Simulation summary

Q: What does SG4 give for TaNb2WMo4 (P2/m, #10)?
A: The volume is 16.1 Å³ per atom.

Q: What does HSE06 give for cesium iodate (Pmn2_1, #31)?
A: The volume is 21.3 Å³ per atom.
Experiment gives CsIO3 (R3m) a volume of 20.37 Å³/atom (296 K, diffraction).

Task: estimate the SevenNet-0 (machine-learned potential) result for IrCo2Pt (R-3m, #166).
Answer: volume 13.3 Å³ per atom

Q: What does r2SCAN+D4 give for InGa2As2Sb (Cm, #8)?
A: The volume is 26.2 Å³ per atom.

Task: estimate the PBEsol result for CsBiSSe (R3m, #160).
Answer: volume 31.3 Å³ per atom

Task: estimate the EAM (force field) result for CoPdNi (C2/m, #12).
Answer: volume 12.5 Å³ per atom

Task: estimate the PET-OMAD-S+D3(BJ) (machine-learned potential) result for ZrSe2 (P63mc).
Answer: volume 22.9 Å³ per atom

Q: What does PBEsol give for Ag10AlCd (C2/m, #12)?
A: The volume is 16.7 Å³ per atom.

Task: estimate the PET-OMAD-S (machine-learned potential) result for KAuCl2 (P6_3/mmc, #194).
Answer: volume 37.3 Å³ per atom

Task: estimate the PBEsol result for Sc2AlP3 (C222).
Answer: volume 23.7 Å³ per atom

Task: estimate the PBEsol result for Au6In3Sb2 (P21/c).
Answer: volume 21.4 Å³ per atom

Q: What does PET-OMat-S (machine-learned potential) give for Ti4Ir3 (R-3, #148)?
A: The volume is 15.1 Å³ per atom.

Q: What does r²SCAN give for Mg2PdAu3Zn10 (Cm, #8)?
A: The volume is 15.9 Å³ per atom.

Q: What does BEEF-vdW give for CoPt2Si3 (P2_1/m, #11)?
A: The volume is 13.7 Å³ per atom.

Q: What does r²SCAN give for CaMg2Au3 (P4/mmm, #123)?
A: The volume is 19.4 Å³ per atom.

Q: What does r²SCAN give for HfTa5Ir10 (P2/m, #10)?
A: The volume is 15.6 Å³ per atom.

Q: What does r²SCAN give for CdBiS2Cl (C2/m, #12)?
A: The volume is 24.3 Å³ per atom.
Experiment gives CdBiS2Cl (Pnma) a volume of 23.76 Å³/atom (293 K, diffraction).

Q: What does PET-MAD-S 1.6 (machine-learned potential) give for ScAgCrWO8 (I-4m2, #119)?
A: The volume is 13.1 Å³ per atom.

Q: What does PBEsol give for LaIr3Rh2 (Cmmm)?
A: The volume is 17.2 Å³ per atom.

Q: What does EAM (force field) give for PdCuAg6 (Fmmm, #69)?
A: The volume is 16.2 Å³ per atom.

Task: estimate the PBEsol result for VPdAg (C2/c, #15).
Answer: volume 14.5 Å³ per atom

Task: estimate the r²SCAN result for WMoSn (I4/mmm).
Answer: volume 18.7 Å³ per atom

Q: What does PET-OMat-S (machine-learned potential) give for MgLi2SiSeS3 (Cm, #8)?
A: The volume is 21.2 Å³ per atom.

Q: What does PBEsol give for Ca4MgIn3 (R-3m)?
A: The volume is 27.7 Å³ per atom.

Task: estimate the PBEsol result for BiSbO3 (P21).
Answer: volume 15.8 Å³ per atom

Q: What does HSE06 give for CuCdHgAlSe4 (I-4)?
A: The volume is 25.2 Å³ per atom.

Task: estimate the PBEsol result for Mg2Sn5 (P4/mbm).
Answer: volume 25.0 Å³ per atom

Task: estimate the r²SCAN result for Cs2MgI4 (I4/mmm, #139).
Answer: volume 46.7 Å³ per atom

Task: estimate the HSE06+D3 result for tetragonal bismuth oxybromide.
Answer: volume 21.5 Å³ per atom
In the lab, it shows a volume of 20.64 Å³/atom (diffraction).

Task: estimate the PBEsol result for Li3PS2O2 (Fmm2).
Answer: volume 13.8 Å³ per atom

Task: estimate the HSE06 result for germanium dioxide (C2/m, #12).
Answer: volume 9.8 Å³ per atom
When GeO2 (P42/mnm) is measured, the volume is 9.26 Å³/atom (diffraction).

Q: What does PBEsol give for Ca3Bi3As2PS3 (Cm, #8)?
A: The volume is 24.7 Å³ per atom.